First-principles data

At the rigid-ion Morse (force field) level, strontium titanium trioxide (P6₃/mmc) shows a min. optical phonon freq. at Γ (imag. as negative) of 37.24 cm-1.
At the PET-OMAD-S+D3(BJ) (machine-learned potential) level, Ge₃Sn₃N₈ (P6̄) shows an elastic tensor component C44 of 51.03 GPa, a Poisson's ratio from the Hill-averaged bulk and shear moduli of 0.256, an empirical Vickers hardness estimate of 8.492 GPa, a polycrystalline longitudinal sound velocity of 5.374 km/s, a transverse sound velocity vt of the polycrystalline aggregate of 3.076 km/s and a Debye characteristic temperature from elastic data of 425.3 K.
According to LDA, copper zinc tin sulphide (I4̄2m) (-1.6% uniaxial strain along [001]) has a strain-induced change in total energy of 0.892 meV atom⁻¹ and an applied uniaxial stress (σ > 0 for tension) of -0.929 GPa.
According to LDA, willemite-II trisilicon tetranitride (I4̄3d) (remark: without LO-TO splitting) has a top zone-centre optical mode of 933 cm-1. Measurements on Si3N4 (P63/m) find a highest zone-centre phonon of 1047 cm⁻¹ (Raman).
At the LDA level, zincblende gallium bismide shows a DOS within ~0.2 eV of EF of 0.142 states/eV per atom.
At the PBE level, rhombohedral bismuth iron oxide (R3c) (at 20 GPa) shows an effective mass of electrons of 1.39 mₑ.
At the PBE level, ZrHf₂Ta₃Sb₂ (Pm) shows a cell volume per atom of 20.1 Å³ per atom.
According to HSE06@PBE, AlGa₂InAs₄ (Pm) has a calculated VBM–CBM gap of 1.28 eV.
According to PBE, AuAgTe (Cmcm) (-4.5% uniaxial strain along [001]) has a calculated VBM–CBM gap of 0.00 eV.
According to PBEsol, MnP-type palladium monosilicide (Pnma) (+1.5% biaxial strain in the (001) plane) has a calculated VBM–CBM gap of 0.00 eV. As measured, unstrained PdSi (B31, Pnma) has a band gap of 0 eV (a metal, no gap).
At the PBEsol level, Ni₃CoO₄ (P2/m) (+1.5% uniaxial strain along [100]) shows a magnetization M of 0.12 μB/atom.
At the vdW-DF2 level, ReVS₃Te (P3m1) shows a magnetization M of 0.12 μB/atom.